DFT-HSE06 run on SbTeSe (C2/m) finished: theoretical band gap = 0.30 eV
DFT-r2SCAN run on Cr₃PdN (P-4m2) finished: density = 7.31 g/cm³, energy above competing phases = 24 meV/atom, cohesive energy = 4.25 eV/atom, states at Fermi level = 0.58 per eV per atom
AFQMC on cohesion (against r2SCAN+rVV10) run on Cs₂PbBr₄ (I4/mmm) finished: correction by AFQMC to the cohesive energy = -0.01 eV per atom
r2SCAN+rVV10 run on GaSe₂ (P-1), (-122) slab finished: surface energy = 0.27 J/m2
DFT-HSE06 run on Li2SnF6 (P-31m) finished: theoretical least direct gap = 7.90 eV
PBEsol+DMFT at 600 K with a fixed double counting, paramagnetic run on Ba₂NiZn (Amm2), double counting: fixed, bands: pbesol, kelvin: 600 finished: paramagnet's gap by DMFT = 0.0 eV, mass enhancement by DMFT = 1.10, electronic heat capacity coefficient γ by DMFT, per formula unit = 7.0 mJ/(mol K²), paramagnet's largest lasting local moment along one axis by DMFT = 0.00 μB, largest instantaneous local moment along one axis by DMFT = 0.85 μB
DFT-r2SCAN run on Ni₃In₇ (Im-3m) finished: volume = 19.4 Å³/atom
the RPA on the volume (on r2SCAN's orbitals) run on RbLiBr2 (Cmcm) finished: volume by the RPA = 30.35 Å³ per atom [experimental value: volume 31.56 Å³/atom (diffraction)]
DFT-r2SCAN run on CaMgF₄ (Cmc2₁) finished: magnetic moment = 0.00 μB/atom
AFQMC on cohesion (against r2SCAN) run on ZnGeAsP (I2₁2₁2₁) finished: correction by AFQMC to the cohesive energy = 0.04 eV per atom
the RPA on formation and cohesion (on r2SCAN's orbitals) run on Be₂TeSe (I-42d) finished: cohesive energy by the RPA = 3.52 eV per atom, formation energy by the RPA = -0.78 eV per atom
DFT-r2SCAN run on Sr6Ni (Pnma) finished: formation energy = 0.00 eV/atom
DFT-HSE06 run on CaMgO₂ (calcium magnesium dioxide) (Pmmn) finished: theoretical least direct gap = 5.95 eV
DFT-r2SCAN run on ErIrIn (P-62m), (30-32) slab finished: surface energy = 1.31 J/m2
DFT-r2SCAN run on BaSrMgTeO₆ (F-43m) finished: bulk modulus = 131 GPa
PBEsol+DMFT at 600 K, paramagnetic run on inverse spinel diiron nickel tetraoxide (Imma) finished: largest instantaneous local moment along one axis by DMFT = 4.76 μB, paramagnet's largest lasting local moment along one axis by DMFT = 4.73 μB, gap of the paramagnet by DMFT = 4.39 eV
PBEsol+DMFT at 600 K with a fixed double counting run on Cu2CoSiO5 (C2/m), double counting: fixed, bands: pbesol, kelvin: 600 finished: magnetic ions' share of the states at the poorer edge of the gap by DMFT, taken as 0 if there is no gap or a wide band sets it = 39 %
r2SCAN+rVV10 run on PbLa₂Br₂ (P-3m1) finished: density = 6.08 g/cm³, energy above competing phases = 9 meV/atom, cohesive energy = 4.50 eV/atom
DFT-r2SCAN run on wurtzite beryllium monoxide finished: formation energy = -2.98 eV/atom [experimental value: formation enthalpy -611 kJ/mol (from combustion enthalpy of the element)]
DFT-r2SCAN run on Ni3Sn-type LaAl3 (P63/mmc) finished: density = 4.07 g/cm³, energy above competing phases = -29 meV/atom, cohesive energy = 4.16 eV/atom, states at Fermi level = 0.34 per eV per atom [experimental value: density 4.12 g/cm³ (X-ray density)]
DFT-r2SCAN run on LiMgH3 (R3c) finished: mass that the first step gives off as H2 = 5.88 %
DFT-r2SCAN run on MnFe4Ga (P3m1) finished: largest atomic moment = 2.65 μB, magnetisation = 2.00 T, size of the spin polarisation at Fermi level = 5 %, lead of parallel spins over the best other order = 40 meV per magnetic atom
r2SCAN+rVV10 run on In2SnBi2 (P-1) finished: volume = 29.8 Å³/atom
derived from VASP (r2SCAN) and from the RPA on formation and cohesion (on r2SCAN's orbitals) run on Heusler Ni₂TiIn finished: excess of the RPA's formation energy over the functional's = 0.006 eV per atom
r2SCAN+U fit to orders, Monte Carlo run on double perovskite NiMnSc₂O₆, couplings: orders, transition: Curie, tesla: 5 finished: Curie temperature by the fit to orders = 21 K
DFT-HSE06 run on CsCu₂Br₃ (Cmcm) finished: theoretical least direct gap = 3.09 eV, theoretical band gap with spin-orbit coupling = 3.06 eV [experimental value: optical gap 3.89 eV (powder, photoluminescence excitation peak at room temperature)]
DFT-HSE06 run on ZnCoF₆ (R-3) finished: theoretical band gap = 2.44 eV
the RPA on the volume (on r2SCAN's orbitals) run on Li₃Pd₂H₄ (C2/m) finished: volume by the RPA = 9.11 Å³ per atom
r2SCAN+rVV10 run on LiGeCl₃ (R3c), (02-21) slab finished: surface energy = 0.22 J/m2
the RPA on formation and cohesion (on r2SCAN's orbitals) run on Ag₂GaAlS₄ (I-4) finished: formation energy by the RPA = -0.80 eV per atom, cohesive energy by the RPA = 3.59 eV per atom
DFT-r2SCAN run on Fe₆AlGe (P4/mmm), (112) slab finished: surface energy = 1.98 J/m2
r2SCAN+D4 run on P (C2/m), (11-1) surface finished: surface energy = 0.13 J/m2